{"formula": "CuScAsCl", "sg": "R3m, no. 160", "xc": "PBE+D3(BJ)", "lattice constant a [Å]": 3.838, "lattice constant c [Å]": 20.83, "density [g/cm³]": 4.104, "mean distance to the nearest neighbour [Å]": 2.457}
{"formula": "ScIn2GaN4", "sg": "Cm, no. 8", "case": "at 2.5 GPa", "xc": "PBEsol", "lattice constant a [Å]": 12.45, "lattice constant b [Å]": 3.410, "lattice constant c [Å]": 5.907, "density [g/cm³]": 5.995, "mean distance to the nearest neighbour [Å]": 2.026, "shortest distance from Sc to its first shell of neighbours [Å]": 2.045}
{"formula": "NaVS2", "sg": "C2/m, no. 12", "case": "+1.5% biaxial strain in the (001) plane", "xc": "PBEsol", "lattice constant a [Å]": 6.067, "lattice constant b [Å]": 3.480, "lattice constant c [Å]": 6.873, "density [g/cm³]": 3.306, "mean distance to the nearest neighbour [Å]": 2.513, "shortest distance from S to its first shell of neighbours [Å]": 2.419}
{"formula": "GeSiO4", "sg": "Cmmm", "case": "+2% biaxial strain in the (001) plane", "xc": "PBEsol", "lattice constant a [Å]": 6.206, "lattice constant b [Å]": 6.263, "lattice constant c [Å]": 2.764, "density [g/cm³]": 5.091, "mean distance to the nearest neighbour [Å]": 1.828, "shortest distance from O to its first shell of neighbours [Å]": 1.800}
{"formula": "Au2O3", "sg": "Fdd2", "xc": "PBE", "remark": "doubtful", "lattice constant a [Å]": 10.59, "lattice constant b [Å]": 12.97, "mean distance to the nearest neighbour [Å]": 1.997, "measured": "a = 10.52, b = 12.827, c = 3.838 Å (diffraction, on the paper's own axes)"}
{"formula": "HfTiC", "sg": "R3m, no. 160", "case": "+1.5% biaxial strain in the (10-10) plane", "xc": "PBEsol", "lattice constant a [Å]": 3.164, "lattice constant c [Å]": 15.12, "density [g/cm³]": 8.955, "mean distance to the nearest neighbour [Å]": 2.153, "shortest distance from C to its first shell of neighbours [Å]": 2.103, "longest distance from C to its first shell of neighbours [Å]": 2.273}
{"formula": "AgNiAl2", "sg": "Pmm2, no. 25", "case": "at 16 GPa", "xc": "r2SCAN", "lattice constant a [Å]": 2.730, "lattice constant b [Å]": 3.952, "lattice constant c [Å]": 4.780, "density [g/cm³]": 7.099, "mean distance to the nearest neighbour [Å]": 2.506, "mean distance from the Al site to its 12 nearest neighbours [Å]": 2.640}
{"formula": "SnPbO2", "sg": "Cmc21, no. 36", "case": "at 1 GPa", "xc": "rev-vdW-DF2", "lattice constant a [Å]": 4.778, "lattice constant b [Å]": 5.091, "lattice constant c [Å]": 11.64, "density [g/cm³]": 8.394, "mean distance to the nearest neighbour [Å]": 2.173, "mean distance from the Pb site to its 2 nearest neighbours [Å]": 2.348}
{"formula": "TaSF2", "sg": "P4/mmm, no. 123", "case": "+1% biaxial strain in the (001) plane", "xc": "PBEsol", "lattice constant a [Å]": 4.091, "lattice constant c [Å]": 4.660, "density [g/cm³]": 5.344, "mean distance to the nearest neighbour [Å]": 2.117, "shortest distance from S to its first shell of neighbours [Å]": 2.330, "longest distance from S to its first shell of neighbours [Å]": 2.330}
{"formula": "NbC (niobium(IV) carbide)", "sg": "F-43m, no. 216", "case": "+0.75% uniaxial strain along [111]", "xc": "PBE", "lattice constant a [Å]": 4.833, "density [g/cm³]": 6.172, "mean distance to the nearest neighbour [Å]": 2.092, "shortest distance from C to its first shell of neighbours [Å]": 2.092, "longest distance from C to its first shell of neighbours [Å]": 2.097, "mean transverse strain [%]": -0.252, "measured": "unstrained NbC (Fm-3m): density 7.788 g/cm³"}
{"formula": "Mn2STe", "sg": "P21/m, no. 11", "xc": "PBE", "lattice constant a [Å]": 6.667, "lattice constant b [Å]": 3.822, "lattice constant c [Å]": 6.724, "density [g/cm³]": 5.562, "mean distance to the nearest neighbour [Å]": 2.627, "β of the conventional cell [°]": 110.1}
{"formula": "BaSnCO", "sg": "P3m1, no. 156", "case": "at 1 GPa", "xc": "PBEsol", "lattice constant a [Å]": 3.758, "lattice constant c [Å]": 6.534, "density [g/cm³]": 5.903, "mean distance to the nearest neighbour [Å]": 2.218, "shortest distance from Ba to its first shell of neighbours [Å]": 2.402, "longest distance from Ba to its first shell of neighbours [Å]": 2.402}
{"formula": "NbW3", "sg": "Cmmm, no. 65", "xc": "PBEsol", "lattice constant a [Å]": 3.174, "lattice constant b [Å]": 4.489, "lattice constant c [Å]": 9.015, "density [g/cm³]": 16.66, "mean distance to the nearest neighbour [Å]": 2.726, "shortest distance from Nb to its first shell of neighbours [Å]": 2.749}
{"formula": "KAg3Se2", "sg": "C2/m", "case": "-1.5% biaxial strain in the (010) plane", "xc": "r2SCAN", "lattice constant a [Å]": 16.29, "lattice constant b [Å]": 4.418, "lattice constant c [Å]": 8.740, "density [g/cm³]": 6.076, "mean distance to the nearest neighbour [Å]": 2.739, "shortest distance from Ag to its first shell of neighbours [Å]": 2.595, "measured": "KAg3Se2 (C2/m): a = 16.61, b = 4.384, c = 8.759 Å (crystal structure determination, on the paper's own axes)"}
{"formula": "α-NaVO3", "sg": "C2/c", "xc": "PBE+U", "lattice constant a [Å]": 10.90, "lattice constant b [Å]": 9.785, "lattice constant c [Å]": 6.017, "β of the conventional cell [°]": 110.4, "measured": "a = 10.543, b = 9.458, c = 5.876 Å (powder XRD, on the paper's own axes)"}
{"formula": "InNbS2Se2", "sg": "Pm, no. 6", "case": "+1.5% uniaxial strain along [001]", "xc": "PBE+D3(BJ)", "lattice constant a [Å]": 5.780, "lattice constant b [Å]": 3.579, "lattice constant c [Å]": 6.753, "density [g/cm³]": 5.112, "mean distance to the nearest neighbour [Å]": 2.523, "shortest distance from Se to its first shell of neighbours [Å]": 2.644}
{"formula": "HfZrN2", "sg": "R3m, no. 160", "xc": "PBEsol", "lattice constant a [Å]": 3.459, "lattice constant c [Å]": 16.97, "density [g/cm³]": 8.434, "mean distance to the nearest neighbour [Å]": 2.102}
{"formula": "CaTi2O5", "sg": "Pmmn, no. 59", "xc": "PBE", "lattice constant a [Å]": 3.615, "lattice constant b [Å]": 11.77, "lattice constant c [Å]": 5.047, "density [g/cm³]": 3.339, "mean distance to the nearest neighbour [Å]": 1.893, "shortest distance from Ti to its first shell of neighbours [Å]": 1.721}
{"formula": "sinoite (disilicon dinitride oxide)", "case": "+0.5% uniaxial strain along [001]", "xc": "PBE", "lattice constant a [Å]": 8.959, "lattice constant b [Å]": 5.545, "lattice constant c [Å]": 4.920, "density [g/cm³]": 2.722, "mean distance to the nearest neighbour [Å]": 1.678, "shortest distance from O to its first shell of neighbours [Å]": 1.639, "measured": "Si2N2O (Cmc21): a = 8.843, b = 5.473, c = 4.835 Å (diffraction, on the paper's own axes); unstrained Si2N2O (sinoite, Cmc21): density 2.84 g/cm³ (calculated from X-ray cell)"}
{"formula": "PbSiGe2", "sg": "R3m, no. 160", "case": "-1% uniaxial strain along [1-100]", "xc": "PBEsol", "lattice constant a [Å]": 4.135, "lattice constant c [Å]": 20.85, "density [g/cm³]": 6.100, "mean distance to the nearest neighbour [Å]": 2.475, "shortest distance from Ge to its first shell of neighbours [Å]": 2.383, "longest distance from Ge to its first shell of neighbours [Å]": 2.735}
{"formula": "Ru3CoSi6", "sg": "P-4c2", "xc": "PBE", "lattice constant a [Å]": 5.566, "lattice constant c [Å]": 8.789}
{"formula": "Nb2CN", "sg": "P4/nmm, no. 129", "xc": "r2SCAN", "lattice constant a [Å]": 3.138, "lattice constant c [Å]": 8.936, "density [g/cm³]": 7.994, "mean distance to the nearest neighbour [Å]": 2.205, "shortest distance from N to its first shell of neighbours [Å]": 2.219, "longest distance from N to its first shell of neighbours [Å]": 2.268}
{"formula": "Ti4AlN3", "sg": "P63/mmc", "case": "+3% uniaxial strain along [0001]", "xc": "PBEsol", "lattice constant a [Å]": 2.948, "lattice constant c [Å]": 23.97, "density [g/cm³]": 4.794, "mean distance to the nearest neighbour [Å]": 2.180, "shortest distance from Al to its first shell of neighbours [Å]": 2.889, "longest distance from Al to its first shell of neighbours [Å]": 2.948, "measured": "unstrained Ti4AlN3 (P63/mmc): a = 2.988 Å (powder, X-ray diffraction), density 4.76 g/cm³ (theoretical density from lattice parameters)"}
{"formula": "Sr2CuO4", "sg": "I4/mmm, no. 139", "case": "-3% uniaxial strain along [001]", "xc": "LDA", "lattice constant a [Å]": 3.824, "lattice constant c [Å]": 11.71, "density [g/cm³]": 5.875, "mean distance to the nearest neighbour [Å]": 2.011, "shortest distance from Cu to its first shell of neighbours [Å]": 1.855, "longest distance from Cu to its first shell of neighbours [Å]": 1.912, "measured": "unstrained Sr2CuO4 (I4/mmm): a = 3.795, c = 12.507 Å (oxygen content 4-δ)"}